| Crystal | Space group | Case | experimental value | Functional | Remark | Result |
|---|---|---|---|---|---|---|
| In4As3Sb | Amm2 | -4.5% biaxial strain in the (001) plane, other dimensions held | - | PET-OMat-S (machine-learned potential) | - | strain energy 43.71 meV per atom; average in-plane normal stress (+ tensile, − compressive) -5.474 GPa |
| Pb4S3Se | C2/m | - | - | SevenNet-l3i5 (machine-learned potential) | - | formation energy per atom -0.55 eV/atom |
| Al$_{3}$P$_{2}$As | P-3m1 | biaxial ε$_{∥}$ = +1%, (0001) plane | - | r²SCAN | - | lattice parameter a 3.634 Å; c 8.896 Å; ρ 3.555 g cm⁻³; average nearest-neighbor distance ⟨d$_{NN}$⟩ 2.545 Å; min. Al–1NN distance 2.520 Å; distance from aluminum to the furthest atom in its first coordination sphere 2.638 Å |
| LaCeH6 | R-3m | - | - | PBE | - | volume per atom 10.4 Å³ per atom |
| Au$_{3}$In$_{2}$Sn | C2/m | - | - | PBE | - | electronic density of states near the Fermi level (within about 0.2 eV) 0.291 states/eV per atom |
| HfO$_{2}$ (hafnium oxide) | Pbcn | - | HfO2 (phase not stated): smallest direct gap = 5.9 eV | RPBE | - | calculated direct gap E$_{g}$,dir 4.878 eV |
| Pb$_{2}$ZrHfO$_{6}$ | P4/mmm | under an applied pressure of 9 GPa | - | PBE | - | volume per atom 13.8 Å³ per atom |
| Pb$_{2}$ZrSnO$_{6}$ | Pmm2 | biaxial ε$_{∥}$ = +0.5%, (001) plane | - | PBE | - | average electron effective mass 0.46 m_e |
| ordered W$_{0.75}$Mo$_{0.25}$ | P2/m | biaxial ε$_{∥}$ = -1.6%, (100) plane | - | rev-vdW-DF2 | - | electronic density of states near the Fermi level (within about 0.2 eV) 0.495 states/eV per atom; mean carrier speed at the Fermi energy 7.460 10⁵ m/s |
| TaRuRhCo | Pmmm | +1.5% uniaxial strain along [010] | - | PBEsol | - | volume per atom 13.5 Å³ per atom |
| Zn2NiO3 | P-3m1 | - | - | PET-OMat-S (machine-learned potential) | - | bulk modulus K 173 GPa |
| PtNiSi2 | Pmc21 | at 15 GPa | - | r²SCAN | without LO-TO splitting | highest-frequency Γ mode without LO–TO splitting 447 cm⁻¹ |
| WAl | Cmmm | - | - | r²SCAN | - | volume per atom 15.2 Å³ per atom |
| chalcopyrite copper gallium diselenide | I-42d | biaxial ε$_{∥}$ = +1.5%, (001) plane | unstrained CuGaSe2 (I-42d): volume = 21.76 Å³/atom (293 K, diffraction) | PET-OMAD-S+D3(BJ) (machine-learned potential) | - | volume per atom 21.0 Å³ per atom |
| Zn$_{2}$As$_{2}$O$_{7}$ (zinc pyroarsenate) | C2/m | - | - | PBE | - | directionally averaged hole effective mass (harmonic mean) 1.652 m_e |
| ordered ZnS$_{0.75}$Se$_{0.25}$ | P3m1 | - | - | SevenNet-l3i5 (machine-learned potential) | - | bulk modulus K 65 GPa |